First-principles data

[BLYP] rhombohedral YNi2In (space group R-3m, no. 166): V/N = 19.2 Å3/atom
[r2SCAN+SOC] orthorhombic NbW (space group Cmm2, no. 35): V/N = 16.8 Å3/atom
[LDA] spinel titanium(IV) sulfide: V/N = 17.8 Å3/atom [experimental value: TiS2 (C2/m): volume = 39.12 Å³/atom (diffraction)]
[r2SCAN+SOC] tetragonal ScZrV2Bi2 (space group I4mm, no. 107): V/N = 20.7 Å3/atom
[PET-OMat-S (machine-learned potential)] orthorhombic elemental gallium (space group Cmcm, no. 63), P = 12 GPa: V/N = 16.1 Å3/atom [experimental value: Ga (Cmcm) at ambient pressure: volume = 18.68 Å³/atom (257 K, diffraction)]
[PBEsol] triclinic Cu2InAlSeS3 (space group P1, no. 1): V/N = 20.1 Å3/atom
[BEEF-vdW] SrGeBr6 (space group Fm-3m): V/N = 44.1 Å3/atom
[PBEsol] rhombohedral ZnGePAs (space group R3m, no. 160): V/N = 21.1 Å3/atom
[MACE-MPA-0 (machine-learned potential)] tetragonal Y4Ir2AgAuC2 (space group I4/mmm, no. 139): V/N = 19.8 Å3/atom
[PET-MAD-S 1.6+D3(BJ) (machine-learned potential)] trigonal Hg3Ga3Te2SeI3 (space group P31m, no. 157): V/N = 31.8 Å3/atom
[PBEsol] monoclinic YScIn2N4 (space group C2/m, no. 12), (001) biaxial strain, ε = +1.2%: V/N = 12.8 Å3/atom
[rSCAN] cubic NbV2Mo (space group F-43m, no. 216): V/N = 15.0 Å3/atom
[LDA] orthorhombic Zn2Hg2SSeTe2 (space group Fmm2, no. 42): V/N = 26.6 Å3/atom
[PBEsol] tetragonal Mg4NiZn3 (space group P4/mmm, no. 123): V/N = 16.3 Å3/atom
[HSE06+D3(BJ)] trigonal Ti2ZrS4Se2 (space group P3m1, no. 156): V/N = 19.7 Å3/atom
[HSE03] hexagonal KNbS2 (space group P-6m2, no. 187): V/N = 19.9 Å3/atom [experimental value: KNbS2 (P63/mmc): volume = 19.65 Å³/atom (diffraction)]
[PBEsol] tetragonal Mg3Sc2Os (space group P4/mmm, no. 123): V/N = 20.7 Å3/atom
[LDA] orthorhombic CdHg3Te4 (space group Amm2, no. 38): V/N = 33.8 Å3/atom
[optB88-vdW] monoclinic Ti2TaWC4 (space group P2/m, no. 10): V/N = 10.5 Å3/atom
[HSE06] hexagonal ScPt2Zn3 (space group P6/mmm, no. 191), (0001) biaxial strain, ε = +0.5%: V/N = 16.4 Å3/atom
[PBEsol] monoclinic CdIn2Te2Se2 (space group C2, no. 5): V/N = 31.5 Å3/atom
[vdW-DF-C09] KAgO2 (space group Pmmm): V/N = 15.2 Å3/atom
[r2SCAN] orthorhombic CsYZnSe3 (space group Cmcm, no. 63): V/N = 30.5 Å3/atom [experimental value: volume = 29.82 Å³/atom (153 K, diffraction)]
[r2SCAN] ferroelectric lithium metatantalate, P = 5 GPa: V/N = 10.2 Å3/atom [experimental value: LiTaO3 (R3c) at ambient pressure: volume = 10.56 Å³/atom (diffraction)]
[LDA] tetragonal Pd4GeSi (space group P4mm, no. 99): V/N = 14.5 Å3/atom
[PET-OMAD-S (machine-learned potential)] Sc2SnN (space group Immm) (remark: doubtful: it relaxed to a cell whose proportions differ from the given one's by over 8%): V/N = 18.7 Å3/atom
[r2SCAN] monoclinic AgHfPO5 (space group C2/c, no. 15): V/N = 13.1 Å3/atom
[r2SCAN] LuRu3B2 (space group P6/mmm): V/N = 12.8 Å3/atom [experimental value: volume = 12.88 Å³/atom (diffraction)]
[B3LYP+SOC] orthorhombic InGa3As2Sb2 (space group Amm2, no. 38), P = 8 GPa: V/N = 25.4 Å3/atom
[PET-OMat-S (machine-learned potential)] cubic Sc2RuAl (space group Fm-3m, no. 225): V/N = 17.9 Å3/atom
[r2SCAN] TaV2N (space group C2/m): V/N = 12.3 Å3/atom
[SOGGA] NbAsP (space group C2/m): V/N = 16.5 Å3/atom